monoclinic hexavanadium tridecaoxide (C2/m, monoclinic) by vdW-DF2 -> lattice constant a 12.160 Å, lattice constant b 3.715 Å, lattice constant c 10.477 Å, cell angle β 100.77 degrees; vs experiment: a = 11.922, b = 3.68, c = 10.138 Å (on the paper's own axes)